Calculated properties

According to PBEsol, tetragonal LiYO$_2$ (I4$_1$/amd) (remark: without LO-TO splitting) has a highest-frequency Γ mode without LO–TO splitting of 502 cm^-1.
At the PBEsol level, Rb2SeCl6 (Fm-3m) (remark: without LO-TO splitting) shows a highest-frequency Γ mode without LO–TO splitting of 283 cm^-1.
At the PET-OMat-S (machine-learned potential) level, Ti6HfNb2In3 (Cmmm) (-1.2% biaxial strain in the (001) plane) (remark: without LO-TO splitting) shows a highest-frequency Γ mode without LO–TO splitting of 245 cm^-1.
According to PET-MAD-S 1.6 (machine-learned potential), TaWMo2As4 (Pmm2) (remark: without LO-TO splitting) has a highest-frequency Γ mode without LO–TO splitting of 282 cm^-1.
According to SevenNet-0 (machine-learned potential), Hf$_2$GaBi$_3$ (P$\bar{4}$m2) (at 3 GPa) (remark: without LO-TO splitting) has a highest-frequency Γ mode without LO–TO splitting of 160 cm^-1.
Experimentally, unstrained CdO (rocksalt, Fm-3m) has a highest zone-centre phonon of 262 cm⁻¹ (infrared measurements). According to PBEsol+D3(BJ), monteponite (CdO) (+2.4% biaxial strain in the (001) plane) (remark: without LO-TO splitting) has a highest-frequency Γ mode without LO–TO splitting of 337 cm^-1.
At the HSE06 level, Li$_2$GeMoN$_4$ (I$\bar{4}$) (remark: without LO-TO splitting) shows a highest-frequency Γ mode without LO–TO splitting of 960 cm^-1.
According to LDA, Fe$_2$AlSi (P4/mmm) (-1.2% biaxial strain in the (100) plane) (remark: without LO-TO splitting) has a highest-frequency Γ mode without LO–TO splitting of 415 cm^-1.
According to PET-OMat-S (machine-learned potential), Zr$_2$Co$_2$Ag (Immm) (-1.5% biaxial strain in the (001) plane) (remark: without LO-TO splitting) has a highest-frequency Γ mode without LO–TO splitting of 275 cm^-1.
According to MACE-MPA-0 (machine-learned potential), Ba$_2$CuSe$_3$ (Immm) (remark: without LO-TO splitting) has a highest-frequency Γ mode without LO–TO splitting of 210 cm^-1.
At the PBEsol level, PdPtIn$_2$ (Fm$\bar{3}$m) (on the lattice of PdNiIn2) (remark: without LO-TO splitting) shows a highest-frequency Γ mode without LO–TO splitting of 170 cm^-1.
At the PBEsol level, alpha-SnS (at 4.5 GPa) (remark: without LO-TO splitting) shows a highest-frequency Γ mode without LO–TO splitting of 284 cm^-1.
In experiments on Mg4Ta2O9 (P-3c1), the highest zone-centre phonon is 823 cm⁻¹ (powder, 84 K, Raman scattering). According to SevenNet-l3i5 (machine-learned potential), Mg$_4$Ta$_2$O$_9$ (P6$_3$/m) (remark: without LO-TO splitting) has a highest-frequency Γ mode without LO–TO splitting of 813 cm^-1.
At the GFN1-xTB (tight binding) level, BAl$_3$P$_3$As (Pmm2) (remark: without LO-TO splitting) shows a highest-frequency Γ mode without LO–TO splitting of 582 cm^-1.
According to r2SCAN, BaZnTiSe4 (P4/nbm) (remark: without LO-TO splitting) has a highest-frequency Γ mode without LO–TO splitting of 352 cm^-1.
According to SevenNet-l3i5+D3(BJ) (machine-learned potential), LuFClI (R3m) (on the lattice of LaFClI) (remark: without LO-TO splitting) has a highest-frequency Γ mode without LO–TO splitting of 255 cm^-1.
According to PET-OMAD-S (machine-learned potential), LaScNi$_2$Sn$_2$ (P$\bar{3}$m1) (at 2 GPa) (remark: without LO-TO splitting) has a highest-frequency Γ mode without LO–TO splitting of 228 cm^-1.
At the PBEsol level, CaMgIn (P4/nmm) (at 4 GPa) (remark: without LO-TO splitting) shows a highest-frequency Γ mode without LO–TO splitting of 270 cm^-1.
At the PBEsol level, Fe$_5$NiGa$_2$ (I4/mmm) (-1% biaxial strain in the (100) plane) (remark: without LO-TO splitting) shows a highest-frequency Γ mode without LO–TO splitting of 324 cm^-1.
At the HISS+SOC level, NiAuIn (Imma) (remark: without LO-TO splitting) shows a highest-frequency Γ mode without LO–TO splitting of 254 cm^-1.
At the HSE06 level, CaOsPtSi$_2$ (I$\bar{4}$m2) (remark: without LO-TO splitting) shows a highest-frequency Γ mode without LO–TO splitting of 451 cm^-1.
At the PBEsol level, ordered In$_{0.75}$Al$_{0.25}$Sb (R3m) (remark: without LO-TO splitting) shows a highest-frequency Γ mode without LO–TO splitting of 305 cm^-1.
According to PBEsol, Cs$_3$F$_2$Cl (P$\bar{3}$m1) (remark: without LO-TO splitting) has a highest-frequency Γ mode without LO–TO splitting of 202 cm^-1.
According to PBEsol, HfNb$_3$C$_2$N$_2$ (P3m1) (remark: without LO-TO splitting) has a highest-frequency Γ mode without LO–TO splitting of 609 cm^-1.
According to MACE-MPA-0 (machine-learned potential), C49 HfGe$_2$ (+2% uniaxial strain along [001]) (remark: without LO-TO splitting) has a highest-frequency Γ mode without LO–TO splitting of 207 cm^-1.
According to PET-OMat-S+D3(BJ) (machine-learned potential), Hg4SSeTe2 (I-42m) (+2.4% uniaxial strain along [110]) (remark: without LO-TO splitting) has a highest-frequency Γ mode without LO–TO splitting of 222 cm^-1.
According to PET-MAD-S 1.6 (machine-learned potential), ordered Mg$_{0.5}$Hg$_{0.5}$Te (P3m1) (remark: without LO-TO splitting) has a highest-frequency Γ mode without LO–TO splitting of 248 cm^-1.
At the PBEsol level, RuPt (P4/mmm) (+1.8% shear strain between [100] and [001]) (remark: without LO-TO splitting) shows a highest-frequency Γ mode without LO–TO splitting of 214 cm^-1.
At the PET-MAD-S 1.6 (machine-learned potential) level, Sn$_2$Si$_3$C$_3$ (Pm) (+1% biaxial strain in the (100) plane) (remark: without LO-TO splitting) shows a highest-frequency Γ mode without LO–TO splitting of 1067 cm^-1.
At the PBEsol level, ordered K$_{1.5}$Na$_{0.5}$Se$_2$O$_5$ (Pm) (remark: without LO-TO splitting) shows a highest-frequency Γ mode without LO–TO splitting of 862 cm^-1.
According to PBEsol, BaGaAs (P3m1) (on the lattice of BaGaSb) (remark: without LO-TO splitting) has a highest-frequency Γ mode without LO–TO splitting of 138 cm^-1.
According to PBEsol, ordered InP$_{0.25}$As$_{0.75}$ (I$\bar{4}$2m) (remark: without LO-TO splitting) has a highest-frequency Γ mode without LO–TO splitting of 301 cm^-1.